SevenNet-l3i5 (machine-learned potential) run on EuGeSb2 (P3m1, trigonal) (remark: doubtful: it relaxed to a cell whose proportions differ from the given one's by over 8%) finished: volume = 37.4 Å³ per atom
PBE run on NbSnSi4Ge6 (C222) finished: volume = 23.8 Å³ per atom
PBEsol run on K2ClBr (R-3m, rhombohedral), (0001)-plane biaxial strain: +2.25% finished: volume = 33.0 Å³ per atom
PET-OMat-S (machine-learned potential) run on hexagonal perovskite RbNiCl3, (0001)-plane biaxial strain: -1% finished: volume = 25.3 Å³ per atom [experiment: unstrained RbNiCl3 (P63/mmc): volume = 24.74 Å³/atom (diffraction)]
PBE+D3(BJ) run on Sn2ZnO3 (P4/nmm, tetragonal) finished: volume = 17.1 Å³ per atom
r²SCAN run on HfTiSbP (P3m1), P3m1 order with 25% unlike pairs finished: volume = 19.3 Å³ per atom
PBEsol run on cubic AlAs finished: volume = 22.8 Å³ per atom [experiment: volume = 22.67 Å³/atom (diffraction)]
PBEsol run on NiSnO3 (R3c) finished: volume = 10.9 Å³ per atom
optB86b-vdW run on GaAl7 (P4/mmm, tetragonal) finished: volume = 16.6 Å³ per atom
LDA run on RbAuSe (Cmcm, orthorhombic), (001)-plane biaxial strain: +1.5% finished: volume = 29.8 Å³ per atom [experiment: unstrained RbAuSe (Cmcm): volume = 31.76 Å³/atom (diffraction)]
PBE run on Er2MnB2 (P4_2/mnm, tetragonal) finished: volume = 15.9 Å³ per atom
PBE+D3(BJ) run on t-Te finished: volume = 31.8 Å³ per atom [experiment: volume = 34.00 Å³/atom (diffraction)]
SevenNet-l3i5+D3(BJ) (machine-learned potential) run on Hf2Ti3O10 (R-3m, rhombohedral), under an applied pressure of 5 GPa finished: volume = 9.7 Å³ per atom
r2SCAN+D3(BJ)-ATM run on NaMoSO (R3m, rhombohedral), (0001)-plane biaxial strain: -1% finished: volume = 13.3 Å³ per atom
PET-MAD-S 1.6 (machine-learned potential) run on Ta3WC4 (R-3m), +1% uniaxial strain along [0001] finished: volume = 10.9 Å³ per atom
MACE-MPA-0 (machine-learned potential) run on CsCl-type MgRh (Pm-3m, cubic) finished: volume = 15.4 Å³ per atom [experiment: volume = 14.88 Å³/atom (diffraction)]
PBEsol run on Sr2CdWO6 (Imm2, orthorhombic) finished: volume = 13.9 Å³ per atom
PW91 run on SrPbTiSnO6 (Pmmm) finished: volume = 13.1 Å³ per atom
BLYP run on CuO (P4_2/mnm, tetragonal) finished: volume = 12.8 Å³ per atom [experiment: CuO (C2/c): volume = 10.13 Å³/atom (diffraction)]
PBE run on WSiO4 (P-42_1m, tetragonal) finished: volume = 9.6 Å³ per atom
PBEsol run on TiGe2S2O4 (P1, triclinic) finished: volume = 17.6 Å³ per atom
PBE run on Ti2GaAl (Cmmm, orthorhombic), (100)-plane biaxial strain: +1.5% finished: volume = 16.3 Å³ per atom
PBE run on HfTi2N3 (I4/mmm, tetragonal) finished: volume = 10.4 Å³ per atom
PBE+D3(BJ) run on Zn4AsI5 (I4/mmm, tetragonal) finished: volume = 30.0 Å³ per atom